| Formula | Symmetry | System | measured | Theory | Remark | Result |
|---|---|---|---|---|---|---|
| ordered K1.5Na0.5SeO3 | P-3 | - | - | GGA-PBEsol | - | static dielectric constant 8 |
| Te5Se | C2 | - | - | PET-OMat-S+D3(BJ) (machine-learned potential) | - | formation energy 0.0 eV/atom |
| ordered HgSe0.5Te0.5 | Pmc21 | (010) surface plane, 7.7 Å thick film | - | GGA-PBEsol | - | surface energy 0.1 J/m2 |
| PbSi4C5 | R3m | N substituting for C (site 3 of 5), 1 in 15 | - | HSE | - | theoretical widest gap near the Fermi level 0.626 eV; theoretical gap between filled and empty levels 0.300 eV; largest spin moment on one atom 0.144 μB |
| TiN | - | (110) surface plane, 7.4 Å thick film | - | GGA-PBEsol | - | density of states at the Fermi level 0.436 states/eV per atom |
| ScAlO3 | R-3 | (11-20) surface, 5.0 Å film | - | LDA | - | theoretical smallest direct gap 3.588 eV |
| Li2RhPtGa4 | R-3m | - | - | r²SCAN | - | formation energy -0.6 eV/atom |
| 2H-CuInO2 | P63/mmc | (11-20) surface plane, 5.0 Å thick film | - | GGA-PBE | - | ionization energy 4.7 eV |
| Cu2HfP2 | P-3m1 | (0001) surface, 6.1 Å film | - | GGA-PBEsol | - | density of states within about 0.2 eV of the Fermi level 0.196 states/eV per atom |
| YSc3AlN5 | R3m | C incorporated on the N sublattice (site 1 of 5), 1 of 15 replaced | - | GGA-PBEsol | doubtful: the moment doesn't fit the electron count, so bands are partly filled on this k-mesh | theoretical gap between filled and empty levels 0.000 eV |
| NiClBr | R3m | freestanding sheet, 2 layers thick | - | PBE+D2 | doubtful | electron affinity 5.0 eV |
| Ni2P | P-62m | (10-10) surface, 10.1 Å film | - | r²SCAN | doubtful: it includes the strain energy of another functional's geometry | surface energy 1.3 J/m2 |
| KHg2 | Imma | (110) surface, 11.2 Å film | - | GGA-PBE | - | surface energy 0.2 J/m2 |
| WSiC2 | R3m | - | - | GGA-PBE | - | lowest optical phonon at the zone centre (negative if imaginary) 136.5 cm⁻¹ |
| RuRhAl2 | P4/mmm | neutral Ru monovacancy, supercell size: 32 atoms | - | GGA-PBE | doubtful | density of states within about 0.4 eV of the Fermi level 0.358 states/eV per atom |
| PdSi | P213 | As incorporated on the Si sublattice, 1 of 16 replaced | - | revTPSS | doubtful: it includes the strain energy of another functional's geometry | substitution energy 0.5 eV |
| CdZn2Te3 | Cm | neutral Cd monovacancy (site 1 of 2), 36-atom cell, chemical potentials of the pure elements | - | MACE-MPA-0 (machine-learned potential) | - | formation energy 1.7 eV |
| Be2TeSe | P-4m2 | - | - | GGA-PBEsol | - | static dielectric constant 8 |
| ZnSnN2 | P3m1 | (11-20) surface plane, 3.4 Å thick film | - | PET-OMat-S (machine-learned potential) | - | surface energy 0.9 J/m2 |
| BN | P-6m2 | neutral B monovacancy (site 1 of 2), B-rich case, periodic cell with 48 atoms | - | MACE-MPA-0 (machine-learned potential) | doubtful: it includes the strain energy of another functional's geometry | formation energy 6.7 eV |
| 4H-SnS2 | - | - | band gap = 2.22 eV (4-layer polytype, optical absorption) | HSE06@PBE | - | theoretical band gap 1.9 eV |
| ordered Sc0.5Al0.25In0.25N | Pmm2 | - | - | LAK | doubtful: it includes the strain energy of another functional's geometry | formation energy -1.2 eV/atom |
| Mo | - | (001) surface plane, 7.8 Å thick film | work function = 4.53 eV (bcc, single crystal, (001) face) | GGA-PBEsol | - | work function 4.1 eV |
| ZnSiCS | R3m | freestanding sheet, layer count 1 | - | PBE+D4 | doubtful | work function 3.8 eV |
| tiemannite (HgSe) | - | - | formation enthalpy = -60 kJ/mol (α, 298.15 K, third-law evaluation, gas flow vapour pressure) | r²SCAN | doubtful | formation energy -0.2 eV/atom |
| ordered Cd0.6Zn0.4S0.6Se0.4 | R3m | (11-20) surface plane, 8.1 Å thick film | - | GGA-PBEsol | - | theoretical band gap 1.7 eV |
| Sn2PtS5Se | P3m1 | Sb incorporated on the Sn sublattice (next to 3 S and 3 Se), 25% Sb-doped | - | rev-vdW-DF2 | - | lattice constant a 3.675 Å; lattice constant c 16.90 Å; mean distance from the doped site to its 6 nearest neighbours 2.703 Å; change in volume per atom 0.396 % |
| ordered In0.5Ga0.5P | Pmn21 | (100) surface plane, 4.0 Å thick film | - | GGA-PBEsol | - | mean distance to the nearest neighbour 2.345 Å; distance between the film's outermost nuclei 2.531 Å; shortest distance between two atoms 2.289 Å |
| α-PbO | P4/nmm | - | volume = 19.65 Å³/atom (30 K, diffraction) | LDA | - | volume 19 Å³/atom |
| ordered Cs0.5Na1.5O | C2/m | - | - | MACE-MPA-0 (machine-learned potential) | - | lowest optical phonon at the zone centre (negative if imaginary) 20.90 cm⁻¹ |
| ordered Na0.5Li0.5C | C2 | neutral C monovacancy (site 3 of 3), supercell size: 24 atoms | - | GGA-PBE | - | net spin moment of the cell 2 μB |
| Re7B3 | P63mc | neutral Re monovacancy (site 1 of 3), Re-rich case, periodic cell with 40 atoms | - | r²SCAN | - | formation energy 1.5 eV |